DFT results

tetragonal Ca₃Mg₂ (space group #127) was studied in DFT-PBE, where its average volume per atom equals 34.8 Å³ per atom.
monoclinic LaLi₂GaO₄ (space group #12) (at 10 GPa) was studied in PET-OMat-S (machine-learned potential), where its average volume per atom equals 11.7 Å³ per atom.
Within WC, 2H-gallium monoarsenide is found to have an average volume per atom of 23.1 Å³ per atom. Measurements on GaAs (F-43m) find a volume of 22.59 Å³/atom (diffraction).
tetragonal Bi₂FeScO₆ (space group #123) was studied in SevenNet-0 (machine-learned potential), where its average volume per atom equals 12.9 Å³ per atom.
rhombohedral CdMgSSe (space group #160) was studied in DFT (LDA), where its average volume per atom equals 24.6 Å³ per atom.
Within PBE+D3(BJ), trigonal Mo₂S₃Se (space group #156) (under uniaxial strain of -0.5% in the [112̄0] direction) is found to have an average volume per atom of 17.8 Å³ per atom.
Ti6AlSiC4 (space group P-6m2) was studied in MACE-MPA-0 (machine-learned potential), where its average volume per atom equals 12.4 Å³ per atom.
trigonal Ga₂AlSbAs₂ (space group #156) was studied in DFT-r2SCAN, where its average volume per atom equals 24.9 Å³ per atom.
Zr3Mo3GaSn (space group R3) (+0.75% uniaxial strain along [1-100]) was studied in DFT (LDA), where its average volume per atom equals 17.5 Å³ per atom.
rhombohedral Zn₅S₃Se₂ (space group #160) was studied in Stillinger-Weber (force field), where its average volume per atom equals 21.0 Å³ per atom.
Within DFT-PBEsol, A-type neodymium sesquioxide is found to have an average volume per atom of 14.5 Å³ per atom. Measurements on Nd2O3 (P321) find a volume of 15.35 Å³/atom (diffraction).
Ba4HfCr3O12 (space group Cmmm) was studied in PBE+U, where its average volume per atom equals 13.1 Å³ per atom.
monoclinic GeSiO₄ (space group #4) ((001)-plane biaxial strain: +3%) was studied in PET-MAD-S 1.6 (machine-learned potential), where its average volume per atom equals 15.3 Å³ per atom.
Within MACE-MPA-0 (machine-learned potential), tetragonal CsKGe₂Cl₆ (space group #123) is found to have an average volume per atom of 30.0 Å³ per atom.
BaSrTi2O6 (space group P4mm) was studied in MACE-MPA-0+D3(BJ) (machine-learned potential), where its average volume per atom equals 12.5 Å³ per atom.
Within EAM (force field), tetragonal Fe₉Pt₂Pd (space group #123) ((100)-plane biaxial strain: +1.5%) is found to have an average volume per atom of 12.2 Å³ per atom.
Mo2Se3Te (space group P3m1) was studied in PET-MAD-S 1.6+D3(BJ) (machine-learned potential), where its average volume per atom equals 21.8 Å³ per atom.
monoclinic Ta₂MoReS₈ (space group #8) ((100)-plane biaxial strain: +1.2%) was studied in PBE+D3(BJ), where its average volume per atom equals 18.1 Å³ per atom.
tetragonal Sr₂PbSnO₆ (space group #87) (at 6 GPa) was studied in PBE+D3, where its average volume per atom equals 13.8 Å³ per atom.
tetragonal hafnium(IV) sulfide (space group #122) was studied in PBE+D3(BJ), where its average volume per atom equals 27.2 Å³ per atom.
SrAl2SnO6 (space group I-42m) (at 4 GPa) was studied in DFT-r2SCAN, where its average volume per atom equals 10.1 Å³ per atom.
Within DFT-PBEsol, aluminium antimonide is found to have an average volume per atom of 29.2 Å³ per atom. In the lab, it shows a volume of 28.86 Å³/atom (diffraction).
monoclinic SnGe₄Te₅ (space group #8) (under uniaxial strain of -1.2% in the [100] direction) was studied in DFT-PBEsol (remark: doubtful), where its average volume per atom equals 26.9 Å³ per atom.
Within GFN1-xTB (tight binding), graphite (carbon) (space group #194) is found to have an average volume per atom of 8.6 Å³ per atom. Experimentally, C (P63/mmc) has a volume of 8.82 Å³/atom (diffraction).